DFT results

Task: estimate the LDA result for ilmenite-type zinc metastannate (-1.5% equibiaxial strain in (0001)).
Answer: calculated VBM–CBM gap 1.63 eV
Experimentally, unstrained ZnSnO3 (R-3) has an optical gap of 3.7 eV (at an unstated temperature, by optical absorption).